Task: estimate the r²SCAN result for the ZnPt2Ti(102) surface (space group Pmmn).
Answer: work function 4.75 eV

Task: estimate the r²SCAN result for Sr2ZrTiN4 (space group P4mm).
Answer: bulk modulus 122 GPa

Task: estimate the r2SCAN+rVV10 result for Ga4Al4GeSiSb4Te2 (space group P222).
Answer: computed band gap 0.97 eV

Task: estimate the r²SCAN result for NiAcC2 (space group P4/nmm).
Answer: density 8.90 g/cm³, energy above competing phases 257 meV/atom, cohesive energy 5.83 eV/atom and states at Fermi level 0.31 per eV per atom

Q: What does r²SCAN give for the (110) surface of PtCuBe2 (space group Fm-3m)?
A: The surface energy is 1.68 J/m2.

Q: What does r²SCAN give for Zr3GeO (space group Cmcm)?
A: The density is 7.17 g/cm³, the energy above competing phases is 27 meV/atom, the cohesive energy is 6.38 eV/atom and the states at Fermi level is 0.35 per eV per atom.

Q: What does r²SCAN give for Be2SiC2 (space group P-4m2)?
A: The formation energy is 0.00 eV/atom.

Q: What does r²SCAN give for AlGaHf2 (space group I41md)?
A: The shear modulus is 79 GPa and the Young's modulus is 196 GPa.

Task: estimate the r²SCAN result for Al2Rh3Ti (space group C2/m).
Answer: shear modulus 98 GPa and Young's modulus 255 GPa

Q: What does HSE give for NaKO (space group P4/nmm)?
A: The computed band gap is 3.84 eV.

Task: estimate the HSE result for Cu5AuGa2Al4O12 (space group P2/m).
Answer: computed band gap 2.90 eV

In the lab, GdCrO3 (Pnma) shows a band gap of 3.21 eV (powder, UV-Vis diffuse reflectance).
Q: What does BEEF-vdW give for perovskite gadolinium chromite?
A: The computed least direct gap is 1.57 eV.

Task: estimate the r2SCAN+U result for Co35BO35N (space group Pm).
Answer: volume 11.7 Å³/atom

Q: What does r²SCAN give for the (221) face of iron trialuminide (FeAl3) (space group P42/mnm) (spin polarisation off) (remark: may be polar)?
A: The surface energy is 2.01 J/m2.

Q: What does r²SCAN give for bastnaesite lanthanum fluorocarbonate?
A: The volume is 12.2 Å³/atom.

Task: estimate the r²SCAN result for Nb2Hf4KN9 (space group C2/m).
Answer: magnetic moment 0.00 μB/atom